Simulation summary

MgO2 (Pa-3), (110) surface, 5.1 Å film by mBEEF → electron affinity (EA) 2.5 eV
4Ha-TaSe2, Y atom occupying a Ta lattice site (site 3 of 3), with 6.25% yttrium by r2SCAN+D3(BJ) → a 3.481 angstrom, c-axis lattice parameter 25.70 angstrom, average nearest-neighbor distance at the 6-coordinate dopant site 2.739 angstrom, relative change in mean atomic volume 1.913 %
corundum-type In2S3, Ag atom occupying an In lattice site, 1/16 substitution by HSE06 → ΔE_sub 3.3 eV
Pb2O3 (R-3) by PBEsol → a 5.766 angstrom, c-axis lattice parameter 17.43 angstrom, density 9.182 g/cm³, mean NN distance 2.212 angstrom, shortest interatomic distance 2.180 angstrom; vs lab value: Pb2O3 (P21/c): density = 10.05 g/cm³ (298 K)
Ru2IrSi3 (P4/mmm) by PBEsol → electronic density of states near the Fermi level (within about 0.4 eV) 0.568 states/eV per atom
BaIn2Ga (Amm2) by PBEsol → average volume per atom 27 Å3/atom
Nb4Pt (Fmmm), neutral Nb-on-Pt antisite defect, 35 atoms/cell by rev-vdW-DF2 → electronic density of states near the Fermi level (within about 0.4 eV) 0.978 states/eV per atom
La2Ir4CuAs3 (P-4m2) by r²SCAN → electronic density of states near the Fermi level (within about 0.4 eV) 0.399 states/eV per atom
BaZn3Ga (100) (I4mm), 9.0-Å-thick slab by BEEF-vdW (remark: doubtful) → electronic density of states near the Fermi level (within about 0.2 eV) 0.616 states/eV per atom
BaAgCuSb2 (P4/nmm), neutral vacancy on the Sb sublattice (5-fold site), 30-site supercell, all Δμ = 0 relative to the elemental phases by GAM (remark: doubtful: it includes the strain energy of another functional's geometry) → energy of formation 1.2 eV
Co6Cu2AgAl6 (Fmmm) by PBEsol → electronic density of states near the Fermi level (within about 0.4 eV) 0.733 states/eV per atom, spin polarisation in the vicinity of the Fermi level -49.38 %, maximum local spin moment 1.197 μ_B, mixing enthalpy with respect to I4/mmm Co2CuAl2 and I4/mmm Co2AgAl2 14.37 meV/atom
TaRhSi (Pnma) by PET-OMat-S (machine-learned potential) → average volume per atom 15 Å3/atom; vs lab value: volume = 14.51 Å³/atom (diffraction)
Ru3CoNi2 (Cm) by MACE-MPA-0 (machine-learned potential) → bulk elastic modulus 241 GPa
Mg3RhGa2 (Immm), (010) surface, 8.8 Å film by HSE06 → electronic density of states near the Fermi level (within about 0.2 eV) 0.349 states/eV per atom
Pd5Au2Ag (Pbam), Li substituting for Ag, 1 in 4 by r²SCAN → electronic density of states near the Fermi level (within about 0.4 eV) 0.978 states/eV per atom
CrIr5 (110) (P4/mmm), 5.7-Å-thick slab by r²SCAN → magnetization M 0.3 μB per atom